We ran LDA on hexagonal B2NP [P-6m2, No. 187] (P = 1 GPa) and found that its calculated direct gap E_g,dir is 0.361 eV.
We ran GW (G0W0 from PBE) on cubic SrTiO3 [Pm-3m, No. 221] (-1.5% strain applied along the [001] axis) and found that its calculated bandgap is 3.3 eV. In experiments on unstrained SrTiO3 (perovskite, Pm-3m), the band gap is 3.25 eV (indirect).
We ran WC on Hg2Zn5S6Se [R3m] and found that its volume per atom is 22 A^3/atom.
When hexagonal TaCrC2 [P-6m2, No. 187] is calculated with PBE, the near-Fermi-level density of states (DOS, window half-width ≈ 0.2 eV) is 0.672 states/eV per atom and the Fermi-surface average of v_F is 3.519 10⁵ m/s.
When Zn3TlPAs2 [P-6m2] (-1% biaxial strain in the (0001) plane) is calculated with PET-OMat-S (machine-learned potential), the volume per atom is 22 A^3/atom.
When TiO2(B) (-1% strain applied along the [010] axis) is calculated with r2SCAN (remark: doubtful), the harmonic average of the effective mass of holes over crystal directions is 3.803 m_e. Experiment gives unstrained TiO2 (anatase, I41/amd) a hole mass of 0.8 m_e.
We ran PBE on orthorhombic YZnIn [Imma, No. 74] and found that its E_f is -0.4 eV atom⁻¹.
We ran MACE-MPA-0 (machine-learned potential) on CuWO3 [Pm-3m] and found that its bulk modulus B is 200 GPa.
We ran PBEsol on orthorhombic Sc2BN3 [Immm, No. 71] and found that its volume per atom is 10 A^3/atom.
We ran PBE on Sr3Ru2SnO9 [Cmmm] (-1.5% biaxial strain in the (001) plane) and found that its near-Fermi-level density of states (DOS, window half-width ≈ 0.4 eV) is 0.302 states/eV per atom, its DOS spin polarization near E_F is -20.03 %, its largest on-site spin moment is 1.447 Bohr magnetons and its direction-averaged in-plane stress σ_ip (positive for tension) is -5.872 GPa.
When beta-InSe (P = 2 GPa) is calculated with PBE+D3(BJ), the elastic modulus C33 is 68.58 GPa and the elastic modulus C44 is 13.34 GPa.
When MgPbO2 [P4mm] is calculated with LDA, the volume per atom is 17 A^3/atom.
We ran PET-OMat-S (machine-learned potential) on PtNi3GeSi3 [Pm] and found that its E_f is -0.5 eV atom⁻¹.
We ran PBEsol on monoclinic PbCdS2O6 [Pm, No. 6] (uniaxial ε_[001] = +3%, ε_⊥ = 0) and found that its mean distance to the closest neighbouring atom is 1.735 Å, its minimum first-shell distance around Cd is 2.365 Å and its longest Cd–neighbour distance in the first coordination sphere is 2.497 Å.
When orthorhombic HfTi2VS8 [Pmmm, No. 47] (biaxially strained by +2% in the (100) plane, cell otherwise fixed) is calculated with PBE, the calculated bandgap is 0.0 eV.
We ran rev-vdW-DF2 on orthorhombic PdS2 (-1.5% (001) biaxial strain) and found that its lattice constant a is 5.433 Å, its unit cell dimension b is 5.507 Å, its lattice parameter c is 7.605 Å, its volumetric mass density is 4.978 g/cc, its mean distance to the closest neighbouring atom is 2.176 Å and its minimum first-shell distance around S is 2.103 Å. When PdS2 (Pbca) is measured, a = 5.46, b = 5.541, c = 7.531 Å (diffraction, on the paper's own axes). When unstrained PdS2 (Pbca) is measured, the density is 4.91 g/cm³.
We ran HSE03 on Ge3Hf3N8 [Pm] and found that its calculated bandgap is 2.6 eV.
When AlW3 [Fm-3m] is calculated with PBE, the volume per atom is 16 A^3/atom.
We ran PBEsol+D3(BJ)-ATM on tetragonal LiOH [P4/nmm, No. 129] (-0.8% strain applied along the [110] axis) and found that its total energy per atom referenced to zero strain is 0.132 meV per atom and its σ_uniaxial (tensile > 0) is -0.642 GPa.
We ran r2SCAN on bcc Fe [Im-3m] and found that its magnetic moment is 2.7 Bohr magnetons per atom. Measurements on it find a saturation moment per atom of 2.216 μB (α, bcc).
We ran PBEsol+D3(BJ) on a two-dimensional crystal of SnS2 (both in-plane lattice constants changed by +1.5%) (remark: without LO-TO splitting) and found that its ω_max(Γ) is 355 1/cm.
When orthorhombic Zr2NbRu3Si3 [Amm2, No. 38] is calculated with PBE, the near-Fermi-level density of states (DOS, window half-width ≈ 0.2 eV) is 0.605 states/eV per atom.
We ran PBEsol on rhombohedral SrTiNi2Bi2 [R3m, No. 160] (+0.8% (0001) biaxial strain) and found that its lattice constant a is 4.406 Å, its lattice parameter c is 23.71 Å, its volumetric mass density is 8.385 g/cc, its mean distance to the closest neighbouring atom is 2.570 Å, its minimum first-shell distance around Ti is 2.278 Å and its longest Ti–neighbour distance in the first coordination sphere is 2.278 Å.
We ran HSE06@PBE on a sheet of GeS (+0.75% uniaxial strain along a shortest lattice vector) and found that its calculated direct gap E_g,dir is 2.626 eV.
We ran PBEsol on monoclinic Fe2CoNiB4 [Pm, No. 6] (-0.5% (100) biaxial strain) and found that its lattice constant a is 3.958 Å, its unit cell dimension b is 2.971 Å, its lattice parameter c is 5.181 Å, its volumetric mass density is 7.431 g/cc, its mean distance to the closest neighbouring atom is 1.948 Å and its minimum first-shell distance around Co is 2.079 Å.
When monoclinic SnGeSiN4 [P21/m, No. 11] is calculated with LDA, the lattice constant a is 8.089 Å, the unit cell dimension b is 3.101 Å, the lattice parameter c is 8.202 Å, the volumetric mass density is 5.108 g/cc, the mean distance to the closest neighbouring atom is 1.798 Å and the angle β between the conventional lattice vectors a and c is 119.5 deg.
When hexagonal PtSi [P63/mmc, No. 194] (P = 12 GPa) is calculated with PET-MAD-S 1.6 (machine-learned potential), the ΔH relative to Pnma is 105.9 meV per atom.
We ran PBE on monoclinic ordered In0.5Ga0.5As [Cm, No. 8] (+2.4% strain applied along the [100] axis) and found that its longest As–neighbour distance in the first coordination sphere is 2.721 Å and its avg. transverse strain ε_T is -0.573 %.
We ran PBE on rhombohedral Cd3Ga2O6 [R3m, No. 160] (+3% strain applied along the [11-20] axis) and found that its volume per atom is 14 A^3/atom.
When Li2MnF6 [P42/mnm] is calculated with PBE (remark: doubtful: it includes the strain energy of another functional's geometry), the energy difference ΔE with respect to the P-3m1 phase is -31.17 meV per atom.
When rhombohedral BiSb7 [R3m, No. 160] is calculated with PBE (remark: without LO-TO splitting), the ω_max(Γ) is 148 1/cm.
When tetragonal Mn6NaZnN2 [P4/mmm, No. 123] is calculated with SevenNet-0 (machine-learned potential), the min. optical phonon freq. at Γ (imag. as negative) is -39.92 1/cm.